Computed values

compound & space group & system & method & computed electronic band gap [eV] & experimental value \\
\hline
AlWO$_{4}$ & Cmmm & -2% (001) biaxial strain & HSE06 & 0.00 & - \\
Mg$_{7}$S$_{2}$Se$_{3}$Te$_{2}$ & R3m & - & HSE06 & 2.25 & - \\
ZrS$_{2}$ & R-3m & (0001) biaxial strain, ε$_{∥}$ = +1%, ε$_{⊥}$ = 0 & HSE06+D3(BJ) & 1.52 & unstrained ZrS2 (phase not stated): band gap = 1.68 eV (single crystal, 298 K, indirect, E perpendicular to c, optical transmission) \\
K2PbBr4 & C2/m & - & LDA & 2.74 & - \\
Al$_{2}$MgTe$_{4}$ & R-3m & - & r2SCAN+rVV10 & 1.08 & - \\
Ca$_{6}$GeO$_{8}$ & Fm-3m & with the lattice vectors of Sr$_{6}$GeO$_{8}$ & HSE06 & 3.49 & - \\
Cu$_{2}$MgCa$_{3}$ & P4/mmm & (100) biaxial strain, ε$_{∥}$ = +1%, ε$_{⊥}$ = 0 & LDA (VWN) & 0.00 & - \\
Nb3Al5As & C2 & - & r2SCAN+SOC & 0.00 & - \\
BPS$_{4}$ & I222 & - & rev-vdW-DF2 & 1.74 & BPS4 (alloy, Ibam): band gap = 3.3 eV (UV-vis-NIR spectroscopy) \\
MnTiSb & P4/nmm & - & LDA & 0.00 & - \\
Al4SeS3 & Cm & - & HSE06+D3(BJ) & 1.86 & - \\
InKS & P2$_{1}$/m & (001) biaxial strain, ε$_{∥}$ = +3%, ε$_{⊥}$ = 0 & WC & 0.85 & - \\